DFT results

PBE run on HfNbN2 [P4/mmm] finished: DOS within ~0.2 eV of E_F = 0.438 states/eV per atom, Fermi velocity averaged over the Fermi surface = 8.218 10⁵ m/s
r²SCAN run on Ba₂LaTaO₆ [R3̄], +1.5% (0001) biaxial strain (remark: doubtful) finished: directional harmonic mean hole mass ⟨1/m_h*⟩⁻¹ = 2.431 m_e
PBEsol+D3 run on Bi₃SbTe₆ [R3̄m] (remark: doubtful: it includes the strain energy of another functional's geometry) finished: enthalpy of formation = -0.2 eV/atom
PBE run on cubic rhenium trioxide [Pm3̄m], uniaxial [001] strain of +1% (remark: without LO-TO splitting) finished: maximum zone-center phonon frequency (no LO-TO splitting) = 701 cm-1
PBE run on AlGa₃Sb₄ [P3m1] finished: volume = 30 Å3/atom
r²SCAN run on double perovskite Ba₂ScTaO₆ finished: density = 7.061 g/cm³, mean NN distance = 2.196 Å, unit-cell parameter a = 8.248 Å, mean distance between the scandium site and the 6 closest atoms = 2.123 Å [measured: a = 8.226 Å (powder, synchrotron X-ray diffraction)]
GFN1-xTB (tight binding) run on CTi₃O₈ [P3m1] (remark: doubtful) finished: electron effective mass m* = 2.09 m_e
PET-OMat-S (machine-learned potential) run on Zr₃V₃C₄ [P3m1] finished: enthalpy of formation = -0.5 eV/atom
PET-OMat-S (machine-learned potential) run on TiWMoC2 [R3m] finished: volume = 12 Å3/atom
PET-OMat-S (machine-learned potential) run on CrV₄TaO₁₂ [Cmmm] finished: bulk modulus K = 217 GPa
PBE run on Pb2SnTiO6 [Pmm2] (remark: without LO-TO splitting) finished: maximum zone-center phonon frequency (no LO-TO splitting) = 701 cm-1
WC run on Hf2ZrTaSe8, sheet, -0.5% uniaxial strain in its plane, at right angles to a shortest lattice vector finished: DOS within ~0.2 eV of E_F = 0.305 states/eV per atom
PBEsol run on Zr₃Si₃N₈ [R3] finished: enthalpy of formation = -1.2 eV/atom
PET-OMat-S (machine-learned potential) run on Au₅Cu₃Sn₈ [P3̄m1] finished: bulk modulus K = 72 GPa
PBE0@PBE run on alpha-tungsten trioxide [P4/ncc], +3.6% (001) biaxial strain, out-of-plane dimension fixed finished: calculated band gap E_g = 2.8 eV [measured: unstrained WO3 (P21/c): band gap 2.62 eV]
PBEsol run on Ca₂NbSnO₆ [Pmm2] finished: enthalpy of formation = -2.5 eV/atom
PBE+D3(BJ) run on VAsCl [Amm2], -0.8% uniaxial strain along [001] finished: net magnetization = 0.0 Bohr magnetons per atom
PBEsol run on InAlAs₂ [P3m1], uniaxial [0001] strain of +3.6% finished: elastic strain energy = 11.34 meV per atom, uniaxial tensile stress (negative in compression) = 3.962 GPa
RPBE run on ZrW₂Mo [P2/m] finished: polycrystalline transverse sound velocity = 2.401 km/s, elastic Debye temperature θ_D = 309.2 K
HSE06@PBE run on t-hafnium oxide, uniaxial [001] strain of -1.2% finished: calculated minimum vertical band gap = 6.466 eV [measured: unstrained HfO2 (monoclinic, P21/c): smallest direct gap 5.61 eV (powder, 300 K, diffuse reflectance)]
MACE-MPA-0 (machine-learned potential) run on Cu₂InAlO₄ [R3̄m], uniaxial [0001] strain of +3% finished: elastic strain energy = 10.49 meV per atom, uniaxial tensile stress (negative in compression) = 9.086 GPa
LDA run on In₄Ga₂P₃As₃ [Cm] finished: calculated minimum vertical band gap = 0.215 eV
PBE run on ilmenite nickel titanate [R3̄] (remark: doubtful) finished: directional harmonic mean hole mass ⟨1/m_h*⟩⁻¹ = 1.748 m_e
PBE run on AlPd₆Au [P4/mmm] finished: DOS within ~0.2 eV of E_F = 0.913 states/eV per atom
SevenNet-l3i5 (machine-learned potential) run on Zr₅TiN₆ [P3̄m1] (remark: without LO-TO splitting) finished: maximum zone-center phonon frequency (no LO-TO splitting) = 555 cm-1
r²SCAN run on Ru2CoNiSi8 [C2/m], +2% biaxial strain in the (001) plane finished: DOS within ~0.4 eV of E_F = 0.194 states/eV per atom, elastic strain energy = 9.256 meV per atom, mean in-plane stress σ_∥ (positive = tensile) = 5.510 GPa
PBEsol run on ScAlN₂ [P3m1], under 10 GPa finished: unit-cell parameter a = 3.460 Å, c lattice constant = 4.262 Å, density = 3.757 g/cm³, mean NN distance = 1.997 Å, minimum distance from Sc to its nearest neighbors = 1.997 Å, distance from scandium to the furthest atom in its first coordination sphere = 2.130 Å
rigid-ion Morse (force field) run on Mg₃ZnO₄ [Pm3̄m], -4.5% strain along the [111] axis, no transverse cell relaxation finished: elastic strain energy = 19.72 meV per atom, uniaxial tensile stress (negative in compression) = -15.25 GPa
PBE run on wurtzite cadmium sulfide, -2.4% (0001) biaxial strain finished: elastic strain energy = 9.421 meV per atom, mean in-plane stress σ_∥ (positive = tensile) = -2.249 GPa
rev-vdW-DF2 run on ZrSeTe [P-6m2] finished: volume = 28 Å3/atom
LDA run on ZrReB₄ [P6̄m2] finished: DOS within ~0.4 eV of E_F = 0.296 states/eV per atom
PBEsol run on Mg₃Cu₂O₄Cl₂ [I4/mmm], under 6 GPa finished: calculated band gap E_g = 0.0 eV